crystal & space group & case & expt. & method & remark & result \\
\hline
nickeline (NiAs) & - & - & volume 14.07 Å³/atom (diffraction) & PBE & - & mean atomic volume 15 A^3/atom \\
HfZrO$_4$ & No. 115 & neutral vacant Hf site, 24-atom cell & - & PBE & - & total spin moment per cell 4 μB; maximum local spin moment 0.672 μB \\
InSbTe3 & R3m & sheet, 1 layer & - & LDA & doubtful & electron affinity (EA) 4.6 eV \\
IrNiGeSi & Pmc21 & - & - & PBEsol & - & lowest optical phonon frequency at Γ (imaginary shown as negative) 101.1 cm⁻¹ \\
ZrO2 & P42/nmc & (100) surface, 9.1 Å film & - & PBE & - & average nearest-neighbor distance 2.065 Å; height difference between the highest and lowest nuclei in the film 7.388 Å; shortest interatomic distance 2.014 Å \\
S & No. 154 & - & - & PBE+D3(BJ) & doubtful & unit-cell parameter a 4.269 Å \\
Co$_4$HfZrSi$_3$Ge & No. 38 & - & - & WC & - & E$_{form}$ -0.7 eV/atom \\
NbWS$_2$Se$_2$ & No. 8 & 2D sheet, 2 layers & - & PBE+D3(BJ) & doubtful & electron work function 5.8 eV \\
α-Sn & No. 227 & - & - & PBE & doubtful & DOS near E$_F$ (about ±0.2 eV) 0.086 states/eV per atom \\
Na$_4$FeO$_4$ & No. 2 & Mg-for-Na substitution (site 3 of 4), 6.25% Mg & - & PBEsol & - & total spin moment per cell 17 μB; maximum local spin moment 3.755 μB \\
MgAl & No. 227 & - & - & PET-MAD-S 1.6 (machine-learned potential) & - & mean atomic volume 19 A^3/atom \\
Al$_2$SbAs & No. 115 & - & - & PBEsol & - & unit-cell parameter a 4.183 Å; unit-cell edge length c 5.924 Å \\
TiSi2-type TiGe$_2$(010) surface & - & 10.7 Å film & - & LDA & doubtful: it includes the strain energy of another functional's geometry & γ$_{surf}$ 1.6 J m-2 \\
Sr2HfZrO6 & P21/c & (001) surface, 11.7 Å film & - & PBEsol & - & ionization energy 5.8 eV \\
ZnS & No. 44 & P-for-S substitution, under +0.75% of biaxial strain in the (110) plane, 12.5% P & - & PBEsol & - & unit-cell parameter a 3.767 Å; cell parameter along the b axis 3.818 Å; unit-cell edge length c 5.399 Å; ⟨d⟩ from the doped site to its 4 NNs 2.302 Å; relative change in volume per atom -0.040 % \\
B2 ScAg(110) surface & - & 12.2 Å film & - & LDA & - & calculated electronic band gap 0.0 eV \\
Ge2S3Se & - & Te substituting for S (site 2 of 3) in a sheet, 1 in 18 & - & PET-MAD-S 1.6 (machine-learned potential) & - & substitutional energy 0.8 eV \\
PdNi & Pmmn & - & - & vdW-DF-cx & - & DOS near E$_F$ (about ±0.2 eV) 1.677 states/eV per atom; spin polarization around the Fermi energy -80.28 %; maximum local spin moment 0.793 μB \\
MgO & Fm-3m & (001) surface, 12.5 Å film & surface energy 1.2 J/m² (rock-salt, (001) face) & PBEsol & doubtful: it includes the strain energy of another functional's geometry & γ$_{surf}$ 0.9 J m-2 \\
Hf$_3$Ti$_2$NbN$_6$ & No. 6 & neutral vacant Hf site (site 1 of 3), 24-atom cell, from the pure elements & - & PBE & - & E$_f$ 4.0 eV \\
MgSc2GeO6 & P21/c & (010) surface, 5.3 Å film & - & PBEsol & - & ionization energy 6.3 eV \\
Ta$_2$NbN$_3$ & No. 174 & neutral vacant Ta site (6-fold site), 36-atom cell, from the pure elements & - & PBE & - & E$_f$ 3.9 eV \\
YSc$_2$AlGa$_2$N$_6$ & No. 25 & - & - & PBE & - & mean atomic volume 11 A^3/atom \\
Li2PbIn & P4/mmm & neutral Pb vacancy, 32-atom cell, from the pure elements & - & PBE & doubtful & E$_f$ 0.7 eV \\